Computed values

formula	symmetry	case	functional	remark	result	experiment
yttrium cobalt iodide Y<sub>7</sub>CoI<sub>12</sub>	R-3, rhombohedral	Lu<sub>Y</sub> (6-fold site), 14.3% Lu doping	r²SCANh	-	theoretical widest gap near the Fermi level 1.495 eV; theoretical gap between filled and empty levels 1.023 eV	-
cubic AlP	-	Cl<sub>P</sub>, 1 out of 27	PBE0-1/3	-	theoretical widest gap near the Fermi level 2.467 eV	undoped AlP (F-43m): band gap = 2.45 eV (300 K, indirect absorption edge)
Cu4Ga3AlO8	P2/m	-	hybrid DFT (HSE06)	-	theoretical widest gap near the Fermi level 2.720 eV; theoretical gap between filled and empty levels 2.720 eV	-
LaTaO4	Cmc21	Se substituting for O (site 4 of 4), 12.5% Se	DSH	-	theoretical widest gap near the Fermi level 3.688 eV; theoretical gap between filled and empty levels 3.688 eV	-
Zn<sub>4</sub>Mg<sub>4</sub>S<sub>7</sub>Se	P3m1, trigonal	Vac<sub>S</sub><sup>0</sup> (site 3 of 7), supercell of 48 atoms	DFT-PBEsol	-	theoretical widest gap near the Fermi level 1.840 eV; theoretical gap between filled and empty levels 1.840 eV	-
AuNaS<sub>2</sub>O<sub>8</sub>	P2<sub>1</sub>/c, monoclinic	-	r²SCAN-L	-	theoretical widest gap near the Fermi level 3.064 eV; theoretical gap between filled and empty levels 1.963 eV	-
rubidium potassium rhodium chloride Rb<sub>2</sub>KRhCl<sub>6</sub>	P-3m1, trigonal	Te<sub>Cl</sub>, 1 out of 18	DD-PBE0	-	theoretical widest gap near the Fermi level 3.412 eV; theoretical gap between filled and empty levels 3.412 eV; net spin moment of the cell 1 μB; largest spin moment on one atom 0.478 μB	-
stannite-type SnCdCu<sub>2</sub>S<sub>4</sub>	-	Ti<sub>Sn</sub>, 1 out of 4	DFT (r2SCAN)	-	theoretical widest gap near the Fermi level 0.710 eV; theoretical gap between filled and empty levels 0.710 eV	undoped SnCdCu2S4 (I-42m): band gap = 1.41 eV
Ga<sub>5</sub>In<sub>3</sub>TeSe<sub>7</sub>	P3m1, trigonal	Al<sub>Ga</sub> (site 3 of 5), 1 out of 15	HSE06+D3(BJ)	doubtful	theoretical widest gap near the Fermi level 0.433 eV	-
potassium sodium copper arsenide K<sub>3</sub>NaCu<sub>2</sub>As<sub>2</sub>	Pm, monoclinic	Vac<sub>Na</sub><sup>0</sup>, supercell of 32 atoms	DFT (LDA)	-	theoretical widest gap near the Fermi level 0.950 eV; theoretical gap between filled and empty levels 0.000 eV	-
orthorhombic CaGe<sub>2</sub>O<sub>5</sub>	-	Ni<sub>Ge</sub> (6-fold site), 1 out of 8	hybrid DFT (HSE06)	-	theoretical widest gap near the Fermi level 3.004 eV; theoretical gap between filled and empty levels 3.004 eV	-
strontium ruthenium oxide SrRu<sub>2</sub>O<sub>6</sub>	P-31m, trigonal	Fe<sub>Ru</sub>, 1 out of 6	r²SCAN50	-	theoretical widest gap near the Fermi level 4.237 eV; theoretical gap between filled and empty levels 4.237 eV; net spin moment of the cell 0.000 μB; largest spin moment on one atom 3.629 μB	undoped SrRu2O6 (P-31m): band gap = 0.4 eV (single crystal, 10 K, Ru L3 RIXS)
Ba<sub>4</sub>N<sub>2</sub>FBr	R-3m, rhombohedral	-	hybrid DFT (HSE06)	-	theoretical widest gap near the Fermi level 1.953 eV; theoretical gap between filled and empty levels 1.953 eV	-
breyite (CaSiO<sub>3</sub>)	-	Sc<sub>Ca</sub> (site 1 of 3), 1 out of 6	HISS	-	theoretical widest gap near the Fermi level 5.940 eV; theoretical gap between filled and empty levels 1.675 eV; net spin moment of the cell 1 μB; largest spin moment on one atom 0.694 μB	-
Na2TlPO4	I-42m	S substituting for O, 1 in 16	DD-RSH-CAM	-	theoretical widest gap near the Fermi level 5.542 eV; theoretical gap between filled and empty levels 5.542 eV	-
tetragonal TiBaO<sub>3</sub>	P4mm, tetragonal	S<sub>O</sub> (next to 1 Ti), 8.33% S doping	GW (G0W0 from r²SCAN)	-	theoretical widest gap near the Fermi level 3.187 eV; theoretical gap between filled and empty levels 3.187 eV	undoped TiBaO3 (P4mm): band gap = 3.2 eV
Rb2SeF4Br2	I4/mmm	-	PBE0	-	theoretical widest gap near the Fermi level 3.514 eV; theoretical gap between filled and empty levels 3.514 eV	-
Cs<sub>2</sub>GeAs<sub>2</sub>	Ibam, orthorhombic	Vac<sub>Cs</sub><sup>0</sup>, supercell of 30 atoms	DFT (r2SCAN)	doubtful: the moment doesn't fit the electron count, so bands are partly filled on this k-mesh	theoretical widest gap near the Fermi level 1.172 eV; theoretical gap between filled and empty levels 0.000 eV	-
Ga<sub>2</sub>In<sub>2</sub>P<sub>3</sub>As	Pm, monoclinic	Ga<sub>P</sub><sup>0</sup> (site 3 of 6), supercell of 32 atoms	HISS	-	theoretical widest gap near the Fermi level 0.392 eV; theoretical gap between filled and empty levels 0.000 eV	-
KBr2Cl	Cm	Se substituting for Br (3-fold site), 1 in 16	DD-r²SCANH	doubtful	theoretical widest gap near the Fermi level 3.162 eV	-
Ga<sub>3</sub>In<sub>2</sub>P<sub>2</sub>Sb<sub>3</sub>	Cm, monoclinic	Ga<sub>In</sub><sup>0</sup> (next to 2 P and 2 Sb), supercell of 30 atoms	hybrid DFT (HSE06)	-	theoretical widest gap near the Fermi level 0.519 eV; theoretical gap between filled and empty levels 0.519 eV	-
cesium rubidium thallium iodide CsRbTl<sub>2</sub>I<sub>4</sub>	P2/m, monoclinic	Ba<sub>Cs</sub>, 1 out of 4	BEEF-vdW	-	theoretical widest gap near the Fermi level 3.061 eV; theoretical gap between filled and empty levels 0.000 eV	-
Mg3BN3	P63/m	neutral B interstitial, 28-atom cell	DD-PBE0	-	theoretical widest gap near the Fermi level 1.294 eV; theoretical gap between filled and empty levels 1.294 eV; net spin moment of the cell 1 μB; largest spin moment on one atom 0.284 μB	-
Mg2SnSiN4	I-42m	P substituting for N, 12.5% P	DSH	-	theoretical widest gap near the Fermi level 1.976 eV; theoretical gap between filled and empty levels 1.976 eV	-
barium indium oxide Ba<sub>2</sub>In<sub>2</sub>O<sub>5</sub>	C2/m, monoclinic	Pb<sub>In</sub>, 1 out of 8	HISS	-	theoretical widest gap near the Fermi level 1.448 eV; theoretical gap between filled and empty levels 1.200 eV; net spin moment of the cell 1 μB; largest spin moment on one atom 0.272 μB	Ba2In2O5 (Ima2): optical gap = 2.94 eV (at an unstated temperature, by diffuse reflectance spectroscopy, on a polycrystal)
hafnium tin sulfide HfSnS<sub>4</sub>	-	two-dimensional structure	HISS	-	theoretical widest gap near the Fermi level 2.408 eV; theoretical gap between filled and empty levels 2.408 eV	-
BaAs<sub>2</sub>O<sub>6</sub>	C2/c, monoclinic	Ge<sub>As</sub> (6-fold site), 1 out of 8	hybrid DFT (HSE06)	doubtful: a hybrid seldom loses a moment, so this one has probably kept a false state from its start	theoretical widest gap near the Fermi level 4.761 eV; theoretical gap between filled and empty levels 0.000 eV; net spin moment of the cell 0.000 μB; largest spin moment on one atom 0.122 μB	-
orthorhombic AgCNS	-	-	hybrid DFT (HSE06)	-	theoretical widest gap near the Fermi level 3.447 eV; theoretical gap between filled and empty levels 3.447 eV	AgCNS (C2/c): band gap = 3.4 eV (powder, nanostructure, diffuse reflectance)
yttrium molybdenum oxide Y<sub>3</sub>MoO<sub>6</sub>	R-3, rhombohedral	Ti<sub>Y</sub>, 16.7% Ti doping	DFT (r2SCAN)	doubtful	theoretical widest gap near the Fermi level 2.451 eV; theoretical gap between filled and empty levels 0.744 eV	-
scheelite WSrO<sub>4</sub>	-	Cu<sub>W</sub>, 1 out of 8	B3LYP	-	theoretical widest gap near the Fermi level 2.547 eV; theoretical gap between filled and empty levels 2.547 eV; net spin moment of the cell 5 μB; largest spin moment on one atom 0.915 μB	-
ZrGeSiN4	I212121	-	HISS	-	theoretical widest gap near the Fermi level 4.442 eV; theoretical gap between filled and empty levels 4.442 eV	-
ZrTi2Sn2Se10	-	sheet	hybrid DFT (HSE06)	-	theoretical widest gap near the Fermi level 0.862 eV; theoretical gap between filled and empty levels 0.862 eV	-